Calculated properties

Q: What does r2SCAN meta-GGA give for Ag6O8(SO4) [F-43m]?
A: The atomic volume is 13 Å³ per atom.

Task: estimate the r2SCAN+U result for MgNiP2O7 [P21].
Answer: atomic volume 12 Å³ per atom

Q: What does r2SCAN+rVV10 give for MgTe9 [C2, no. 5]?
A: The atomic volume is 33 Å³ per atom.

Q: What does r2SCANh give for Bi2ZnO4 [P4/ncc, no. 130]?
A: The atomic volume is 16 Å³ per atom.

Task: estimate the r2SCAN meta-GGA result for Sr10Mg5W3Mo2O30 [I4/m].
Answer: atomic volume 12 Å³ per atom

Q: What does r2SCAN meta-GGA give for Hf3Ti2SiO12 [I41/a, no. 88]?
A: The atomic volume is 10 Å³ per atom.

Q: What does r2SCANh give for rhombohedral bismuth ferrite [R3c, no. 161]?
A: The atomic volume is 12 Å³ per atom.
In the lab, it shows a volume of 12.36 Å³/atom (296 K, diffraction).

Task: estimate the r2SCAN+rVV10 result for Rb3Ag2GaS4 [P21/c, no. 14].
Answer: atomic volume 30 Å³ per atom

Q: What does r2SCAN+U give for CuMnPt2O7 [P-1, no. 2]?
A: The atomic volume is 10 Å³ per atom.

Q: What does r2SCAN+U give for TaWO5 [C2/c, no. 15]?
A: The atomic volume is 12 Å³ per atom.

Q: What does r2SCAN meta-GGA give for CuAuInAlTe4 [I-4, no. 82]?
A: The atomic volume is 30 Å³ per atom.

Q: What does r2SCAN meta-GGA give for HfSbTe [P4/nmm, no. 129]?
A: The atomic volume is 25 Å³ per atom.

Q: What does r2SCAN meta-GGA give for Ca2IrNbO6 [P21/c, no. 14]?
A: The atomic volume is 12 Å³ per atom.

Task: estimate the HSE06 hybrid DFT result for Li2Ga3N3H2 [R3m, no. 160].
Answer: atomic volume 11 Å³ per atom

Task: estimate the HSE06 hybrid DFT result for NaGaSnN2 [P63mc, no. 186].
Answer: atomic volume 14 Å³ per atom

Task: estimate the r2SCAN meta-GGA result for La2YGa3O9 [P3c1, no. 158].
Answer: atomic volume 12 Å³ per atom

Q: What does r2SCAN meta-GGA give for LaNiSbO6 [P312]?
A: The atomic volume is 13 Å³ per atom.

Task: estimate the r2SCAN+rVV10 result for KNaLi2Mg2Si2S8 [Pca21].
Answer: atomic volume 21 Å³ per atom

Task: estimate the DFT-LDA result for Nb6SnAs [F4132].
Answer: atomic volume 17 Å³ per atom

Task: estimate the HSEsol result for Ga3AsP3H3 [Cmc21, no. 36] (spin-restricted).
Answer: atomic volume 17 Å³ per atom

Task: estimate the r2SCAN meta-GGA result for InGaF6 [Pn-3, no. 201].
Answer: atomic volume 14 Å³ per atom

Q: What does r2SCAN meta-GGA give for IrAlSi [Aea2, no. 41]?
A: The atomic volume is 15 Å³ per atom.

Task: estimate the r2SCAN meta-GGA result for AcGaO3 [R-3c, no. 167].
Answer: atomic volume 12 Å³ per atom

Q: What does r2SCAN meta-GGA give for Lu2O2(O2) [P21/c, no. 14]?
A: The atomic volume is 12 Å³ per atom.